SrRuO3 (space group I4/mcm) / HSE06 / maximum atom-resolved spin moment 1.156 μB [lab value: SrRuO3 (Pnma): ordered moment 1.4 μB (for Ru, at a low temperature, by neutron diffraction, on a powder)]
barium ruthenium lead oxide (Ba2RuPbO6) (space group P4/mmm) / PBE / maximum atom-resolved spin moment 1.808 μB
titanium iron oxide (TiFeO3) (space group R3c) / PBE (remark: not the ground state) / maximum atom-resolved spin moment 3.627 μB [lab value: TiFeO3 (R-3): ordered moment 4 μB (for Fe, approximate, neutron diffraction)]
nickel vanadium bismuth oxide (NiVBi2O8) (space group Imm2) / r2SCAN / maximum atom-resolved spin moment 1.650 μB
copper manganese oxide (CuMnO2) (space group C2/m) / r2SCAN (remark: not the ground state) / maximum atom-resolved spin moment 3.754 μB [lab value: ordered moment 3.03 μB (for Mn, roughly, at 4 K, by neutron diffraction, on a powder)]
barium chromium vanadium oxide (Ba2CrV2O9) (space group P21) / PBE+U / maximum atom-resolved spin moment 1.080 μB
Fe2IrPd intermetallic (space group P4/mmm), (001)-plane biaxial strain: +0.8% / RPBE / maximum atom-resolved spin moment 2.889 μB
tetragonal BiFeO3, (001)-plane biaxial strain: +3% / LDA+U / maximum atom-resolved spin moment 4.073 μB [lab value: BiFeO3 (R3c): ordered moment 3.9 μB (for Fe, give or take 0.2, including the spin that spreads onto neighbouring oxygen, at 5 K, by inelastic neutron scattering, on a single crystal)]
chromium iron fluoride (CrFe2F9) (space group P-3m1) / r2SCAN / maximum atom-resolved spin moment 4.270 μB
sodium iron hafnium oxide (NaFeHf2O6) (space group Amm2) / WC (remark: not the ground state) / maximum atom-resolved spin moment 3.853 μB
molybdenum vanadium telluride (Mo3VTe8) (space group P-6m2), (0001)-plane biaxial strain: +3% / PBE / maximum atom-resolved spin moment 0.862 μB
strontium titanium vanadium oxide (Sr3TiV2O9) (space group P-3m1) / PBE+U / maximum atom-resolved spin moment 1.780 μB
NaCrTeS4 (space group P2/m), -3% uniaxial strain along [010] / PBE / maximum atom-resolved spin moment 2.837 μB / E_strained − E_unstrained 6.351 meV per atom / uniaxial stress σ (positive in tension) -2.813 GPa
strontium manganese oxide (Sr2Mn2O5) (space group Pbam), (010)-plane biaxial strain: +0.75% / PBE+U (remark: not the ground state) / maximum atom-resolved spin moment 3.817 μB [lab value: Sr2Mn2O5 (Pbam): ordered moment 3.44 μB (for Mn, at 20 K, by neutron diffraction, on a powder)]
magnesium chromium oxide (MgCr2O4) (space group Cmc21) / LDA / maximum atom-resolved spin moment 2.617 μB [lab value: MgCr2O4 (phase not stated): ordered moment 2.63 μB (for Cr, 4.2 K)]
Pb4AlRuTa2O12 (space group I4/mmm) / optB86b-vdW / maximum atom-resolved spin moment 0.746 μB
EuNi2Cu3Cd (space group Pnma) / PBE+U / maximum atom-resolved spin moment 6.690 μB
Na2FeSnO4 (space group Pmn21) / r2SCAN / maximum atom-resolved spin moment 3.660 μB
KMgNiO6I (space group P312) / LDA+U / maximum atom-resolved spin moment 1.749 μB
iron nickel oxide (Fe2NiO3) (space group C2/m) / r2SCAN / maximum atom-resolved spin moment 3.570 μB
VBO3 (space group R-3c), cell parameters taken from CrBO3 / HSE03 / maximum atom-resolved spin moment 1.563 μB
MnPSe3 (space group R-3) / rSCAN / maximum atom-resolved spin moment 4.238 μB [lab value: ordered moment 3.6 μB (for Mn, 1.5 K, neutron powder diffraction)]
YNiBi intermetallic (space group F-43m), cell parameters taken from YPtBi / r2SCAN / maximum atom-resolved spin moment 0.000 μB
copper chromium manganese oxide (CuCrMnO4) (space group Imma) / PBE+U / maximum atom-resolved spin moment 4.410 μB